We ran r²SCAN on tetragonal UCuBi2 in No. 129 (remark: not the ground state) and found that its volume per atom is 25.1 Å³ per atom.
When monoclinic SrCaIrGaO6 in No. 8 (-2% uniaxial strain along [001]) is calculated with PBEsol, the volume per atom is 11.5 Å³ per atom.
We ran PBEsol on monoclinic In2AlGa2P4As in No. 8 (-2.4% uniaxial strain along [100]) and found that its volume per atom is 22.3 Å³ per atom.
When tetragonal ScCr2Ge2 in No. 139 (-0.5% biaxial strain in the (001) plane) is calculated with HSEsol, the volume per atom is 16.7 Å³ per atom.
When trigonal In3AlNAs3 in No. 156 is calculated with HSE06, the volume per atom is 23.5 Å³ per atom.
We ran HSE06 on tetragonal Ba3ScAlO6 in No. 107 and found that its volume per atom is 15.8 Å³ per atom.
We ran vdW-DF3-opt1 on gamma-gallium monoselenide in No. 160 (at 4.5 GPa) and found that its volume per atom is 21.9 Å³ per atom. Experimentally, GaSe (P63/mmc) at ambient pressure has a volume of 24.13 Å³/atom (diffraction).
We ran LDA on cubic Pt2Zn in No. 227 and found that its volume per atom is 16.2 Å³ per atom.
We ran rVV10 on triclinic C2Cl16Si6 in No. 2 (at 3 GPa) and found that its volume per atom is 21.3 Å³ per atom.
We ran MACE-MPA-0 (machine-learned potential) on α-PbO2 in Pbcn and found that its volume per atom is 14.4 Å³ per atom. In experiments on PbO2 (Pbcn), the volume is 13.49 Å³/atom (diffraction).
When half-Heusler LuNiSb is calculated with r²SCAN, the volume per atom is 20.2 Å³ per atom. Experiment gives LuNiSb (F-43m) a volume of 20.04 Å³/atom (diffraction).
We ran r²SCAN on L11 PtCu in No. 166 (-1.6% biaxial strain in the (10-10) plane) and found that its volume per atom is 13.4 Å³ per atom.
We ran HSE06 on monoclinic Mo5Ru3Ni2 in No. 8 and found that its volume per atom is 13.8 Å³ per atom.
We ran r2SCAN+D3(BJ) on tetragonal AgAlS2 (silver thioaluminate) in No. 84 and found that its volume per atom is 25.7 Å³ per atom. Experimentally, AgAlS2 (P3m1) has a volume of 18.14 Å³/atom (diffraction).
We ran PET-MAD-S 1.6 (machine-learned potential) on orthorhombic MgRuAl in No. 38 and found that its volume per atom is 14.9 Å³ per atom.
When orthorhombic Ta2RuPt in No. 65 is calculated with SevenNet-0 (machine-learned potential), the volume per atom is 16.4 Å³ per atom.
When In2GeS4 in I-4m2 is calculated with r²SCAN, the volume per atom is 21.6 Å³ per atom.
When hexagonal diamond elemental silicon is calculated with GFN1-xTB (tight binding), the volume per atom is 22.0 Å³ per atom. In experiments on Si (Fd-3m), the volume is 20.02 Å³/atom (298 K, diffraction).
When orthorhombic MgCdHgS3 in No. 20 is calculated with PET-MAD-S 1.6+D3(BJ) (machine-learned potential), the volume per atom is 24.3 Å³ per atom.
We ran PBEsol on orthorhombic PbSiGe2 in No. 25 (+1.5% biaxial strain in the (001) plane) and found that its volume per atom is 26.5 Å³ per atom.
When rhombohedral In7P4As3 in No. 160 (R3m order with 29% unlike pairs) is calculated with SevenNet-l3i5 (machine-learned potential), the volume per atom is 27.8 Å³ per atom.
When Ca2RuO4 in Cmce (at 4 GPa) is calculated with MACE-MPA-0 (machine-learned potential), the volume per atom is 12.4 Å³ per atom. Experiment gives Ca2RuO4 (Pbca) at ambient pressure a volume of 12.69 Å³/atom (diffraction).
We ran rev-vdW-DF2 on 1T-vanadium(IV) sulfide (at 6 GPa) and found that its volume per atom is 15.2 Å³ per atom.
When hexagonal Sc2TiO in No. 194 is calculated with r²SCAN, the volume per atom is 16.0 Å³ per atom.
We ran HSE06 on Mg2HgZnS4 in Cm (+3% biaxial strain in the (010) plane) and found that its volume per atom is 23.5 Å³ per atom.
When cubic CaLaGa4 in No. 216 is calculated with r2SCAN+SOC, the volume per atom is 21.0 Å³ per atom.
We ran HSE06 on tetragonal TaRu2Al5 in No. 139 and found that its volume per atom is 14.8 Å³ per atom.
When CdSiN2 in I-42d is calculated with PET-MAD-S 1.6 (machine-learned potential), the volume per atom is 11.8 Å³ per atom.
When tetragonal Hf2Ge in No. 140 is calculated with HSE06, the volume per atom is 19.3 Å³ per atom.
We ran PBEsol on tetragonal V5S4 in No. 87 (+2.4% biaxial strain in the (100) plane) and found that its volume per atom is 14.1 Å³ per atom. Experiment gives unstrained V5S4 (I4/m) a volume of 14.47 Å³/atom (diffraction).
When AgCu2Al5 in Cm is calculated with r²SCAN, the volume per atom is 14.8 Å³ per atom.
When C8H7NO2 in P21 (at 0.5 GPa) is calculated with rVV10, the volume per atom is 9.0 Å³ per atom. When C8H7NO2 (P21) at ambient pressure is measured, the volume is 9.86 Å³/atom (110 K, diffraction).